First-principles data

We ran PBE+D3(BJ) on nickel bromide (NiBr2) (space group No. 166) (+1.6% biaxial strain in the (0001) plane) and found that its average volume per atom is 24 A^3/atom. Experiment gives unstrained NiBr2 (R-3m) a volume of 24.21 Å³/atom (diffraction).
We ran LDA (VWN) on LaLuAl2O6 (space group No. 123) and found that its calculated minimum direct energy gap is 3.597 eV.